Calculated properties

According to r²SCAN's bands fitted to HSE06's (with spin-orbit coupling), Sr3BN3 (P4/mmm) (temperature: 900, bands: hse06, carriers: electrons, doping: 19) has a HSE06+SOC band gap of the bands used of 1.30 eV.
According to r²SCAN+rVV10, BaLaInSe4 (P2_1, #4) has an incompressibility of 36 GPa.
According to Eliashberg theory (on r²SCAN's linear response, with PBEsol's spin-orbit correction), HfTi2N2 (Immm) has a λ_ep⟨(ħω)²⟩ in r²SCAN, including any correction for spin–orbit coupling of 708 meV² and a logarithmic average phonon frequency ω_log in r2SCAN, including any spin-orbit correction of 32.3 meV.
According to r²SCAN, intrinsic part, bands filled at 300 K, HfTa23C12 (P3m1, #156) has a spin Hall conductivity (r2SCAN) of -1282 ħ/e S/cm and a r2SCAN spin Hall conductivity with spin polarization parallel to the spin current of 74 ħ/e S/cm.
According to r2SCAN meta-GGA, LaVO4 (lanthanum vanadate) (I4_1/a, #88) has a magnetic moment per atom of 0.0 Bohr magnetons per atom.
At the a fit to the RPA's screening (on r²SCAN's bands) level, BiCd2BF4 (I-4, #82) shows a range-separation parameter μ of 0.99 Å⁻¹.
At the a fit to the RPA's screening (on r²SCAN's bands) level, BeGaBSe4 (I-4, #82) shows a range-separation parameter μ of 1.26 Å⁻¹.
According to HSE06+D3, NdBiOS2 (P4/nmm, #129) has a density of 6.73 g/cm3 and a formation energy with respect to competing phases of 30 meV per atom.
According to r2SCAN meta-GGA, the (100) facet of Ta6MnFe17Ga8 (I4mm, #107) has a surface energy γ of 2.1 J/m2.
At the DFT (PBEsol) level, Pd2Al (Fm-3m) shows a calculated band gap of 0.0 eV.
According to r²SCANh, DyScS3 (Pnma, #62) (remark: without LO-TO splitting) has a highest phonon wavenumber at q = 0 (without LO–TO splitting) of 365 cm^-1.
At the r2SCAN meta-GGA level, HfSe (P-6m2) shows a volume per atom of 19 Å3/atom.
According to r2SCAN meta-GGA, NaLi3Cu2Sn2 (R3m) has a variation of reflectance R with polarisation at 633 nm of 3 points and a CIELAB a* − b* of 76.
According to r2SCAN meta-GGA, Be7SiN6 (R-3m) has a volume per atom of 7 Å3/atom.
According to r²SCAN+D4, LiCuS (R-3m) has an E_form of -0.7 eV/atom.
At the r²SCAN+rVV10 level, orthorhombic antimony triselenide (Pnma, #62) shows an incompressibility of 27 GPa. Experimentally, Sb2Se3 (Pnma) has a bulk modulus of 32.7 GPa (powder, pressure-volume equation of state).
At the r2SCAN meta-GGA level, rutile ruthenium(IV) oxide shows a volume per atom of 10 Å3/atom. As measured, it has a volume of 10.46 Å³/atom (diffraction).
According to DFT (PBEsol), NaNiGa2Al4 (P4/mmm, #123) has a magnetic moment per atom of 0.0 Bohr magnetons per atom.
At the r²SCAN+rVV10 level, the (01-15) surface of Li2Sn2S3 (R-3m) shows an ionisation energy of 4.0 eV.
According to r2SCAN meta-GGA, SiO2 (I-4) has an E_form of -3.0 eV/atom. Experimentally, SiO2 (alpha quartz, P3121) has a formation enthalpy of -910.94 kJ/mol.
According to r²SCAN with the gap of G₀W₀@r²SCAN, with independent particles, SrLa2Se4 (I-42d) (gap: G0W0, wavelength: 248, period: 100, width: 30, height: 150) has a n (film, λ = 248 nm) of 3.19 and a thin-film extinction coefficient (k) at λ = 248 nm of 1.62.
At the r2SCAN meta-GGA level, Ba3LaPd3Si20 (Pm-3n, #223) shows a shear modulus μ of 37 GPa and a Young's modulus (Y) of 97 GPa.
At the HSE06 with independent particles, at long wavelengths level, RuSi7 (R-3, #148) (wavelength: 193) shows a zero-frequency refractive index n(0) from HSE06 bands in the IPA of 4.75 and a static birefringence Δn (HSE06, IPA) of 0.042.
At the r2SCAN meta-GGA level, the (100) facet of KGeNbO5 (P2_1/c, #14) shows a surface energy γ of 0.7 J/m2.